* monoclinic VMnSb$_{2}$Br$_{2}$ (Pm), lattice parameters set to MnVAs$_{2}$Br$_{2}$ values: DFT (PBEsol) mean distance to the nearest neighbour 2.467 Å, mean distance from the Sb site to its 3 nearest neighbours 2.545 Å
* cubic LaGeAlTiO$_{6}$ (F$\bar{4}$3m): r2SCAN meta-GGA formation energy -2.9 eV/atom
* Ga3N2P (P3m1): DFT (PBE) volume 15 Å³/atom
* orthorhombic ordered W$_{0.5}$Mo$_{0.5}$ (Cmme), -2% equibiaxial strain in (010): DFT (PBE) (remark: without LO-TO splitting) highest zone-center phonon frequency 263 cm-1
* orthorhombic ordered W$_{0.25}$Mo$_{0.75}$Te$_{2}$ (Pmm2), -1% equibiaxial strain in (010): rVV10 volume 26 Å³/atom
* rhombohedral Tl$_{2}$MgAs$_{2}$ (R$\bar{3}$m): PET-MAD-S 1.6 (machine-learned potential) (remark: without LO-TO splitting) highest zone-center phonon frequency 193 cm-1
* orthorhombic EuSr (Cmmm), under +3% shear between [010] and [001]: DFT (PBEsol) density of states within about 0.4 eV of the Fermi level 2.195 states/eV per atom, largest spin moment on one atom 7.115 μB, energy relative to the unstrained cell 0.240 meV/atom, shear stress 0.061 GPa
* WMo2ReSe8 (Pmm2), using the WMo2ReS8 cell parameters: PBEsol+SOC density of states within about 0.4 eV of the Fermi level 0.227 states/eV per atom
* Sn5Si6 (C2/c), at 6 GPa: r2SCAN meta-GGA density of states within about 0.4 eV of the Fermi level 0.413 states/eV per atom
* chalcopyrite AgAlS2 (I-42d): r2SCAN meta-GGA density 3.902 g/cm³, mean distance to the nearest neighbour 2.333 Å, lattice constant a 5.723 Å, lattice constant c 10.34 Å, mean distance from the Al site to its 4 nearest neighbours 2.256 Å; vs measured: density = 3.94 g/cm³ (chalcopyrite), a = 5.7 Å (chalcopyrite, 300 K)
* cubic CoZrF6 (Fm-3m), +2% biaxial strain in the (110) plane: DFT (PBEsol) net magnetic moment 0.4 μB/atom
* orthorhombic Pb$_{2}$Co$_{4}$Sr (Fmmm): DFT (PBE) volume 19 Å³/atom
* rutile MgF$_{2}$, lattice parameters set to CoF$_{2}$ values: r2SCAN meta-GGA shear modulus (Hill average) 51.08 GPa, Young's modulus (Hill average) 126.1 GPa, elastic constant C11 119.0 GPa, elastic constant C12 67.49 GPa, elastic constant C13 44.36 GPa; vs measured: unstrained MgF2 (P42/mnm): shear modulus = 53.9 GPa, Young's modulus = 114.37 GPa (ceramic, Irtran 1, hot-pressed), C11 = 140.8 GPa (single crystal, 300 K), C13 = 62 GPa (single crystal); unstrained MgF2 (sellaite, P42/mnm): C12 = 89.5 GPa (single crystal)
* trigonal Zn$_{6}$P$_{3}$BrCl$_{2}$ (P31m): HSE03 calculated smallest direct gap 0.372 eV
* tetragonal AlIn$_{2}$P$_{2}$Sb (I$\bar{4}$m2): GW (G0W0 from PBE) calculated band gap 0.8 eV
* CoAl (R-3m): PET-OMat-S (machine-learned potential) volume 13 Å³/atom